compound, symmetry, method, result, lab value
Bi2Sn2Te5, P-3m1, HSE06, "calculated smallest direct band-gap energy E_g,dir 0.62 eV; calculated E_g^SOC 0.10 eV", -
stannite CuZn2InS4, -, HSE06, "calculated smallest direct band-gap energy E_g,dir 2.09 eV", -
ordered HfSe1.5S1.5, Pm, HSE06, "calculated smallest direct band-gap energy E_g,dir 1.37 eV", -
Sr2Ge2Se5, P21/c, HSE06, "calculated smallest direct band-gap energy E_g,dir 2.16 eV", -
SnGeO4, P21/c, HSE06, "calculated smallest direct band-gap energy E_g,dir 3.14 eV; density 6.68 g/cm³", -
ordered CuInTe1.5S0.5, C2, HSE06, "calculated smallest direct band-gap energy E_g,dir 0.99 eV; calculated E_g^SOC 0.82 eV", -
Ra2Mg(PO4)2, P21/c, HSE06, "calculated smallest direct band-gap energy E_g,dir 6.02 eV", -
SrBrCl, F-43m, HSE06, "calculated smallest direct band-gap energy E_g,dir 6.22 eV; calculated E_g^SOC 5.90 eV", -
CdSnAsP, I2_12_12_1, HSE06, "calculated smallest direct band-gap energy E_g,dir 0.75 eV", -
FeIrO4, I4_1md, HSE06, "calculated smallest direct band-gap energy E_g,dir 0.71 eV", -
Co2Sn3S3, R-3, HSE06, "calculated smallest direct band-gap energy E_g,dir 1.23 eV; calculated E_g^SOC 0.99 eV", -
In2V2O7, C2/m, r2SCANh, "calculated smallest direct band-gap energy E_g,dir 1.43 eV; density 5.07 g/cm³; E_compound − E_competing phases 28 meV per atom", -
ordered In1.5Al0.5O3, R-3, HSE06, "calculated smallest direct band-gap energy E_g,dir 3.49 eV", -
Zn2AlO2N, P63mc, HSE06, "calculated smallest direct band-gap energy E_g,dir 3.22 eV; density 5.00 g/cm³; E_compound − E_competing phases 60 meV per atom", -
scandium orthoniobate (ScNbO4), C2/c, HSE06, "calculated smallest direct band-gap energy E_g,dir 5.07 eV; calculated E_g^SOC 4.93 eV", "ScNbO4 (monoclinic wolframite-type, P2/c): band gap = 4.8 eV (powder, UV-vis diffuse reflectance)"
MgHgZn2Se4, I-42m, HSEsol, "calculated smallest direct band-gap energy E_g,dir 1.89 eV; calculated E_g^SOC 1.76 eV; density 5.67 g/cm³; E_compound − E_competing phases 22 meV per atom", -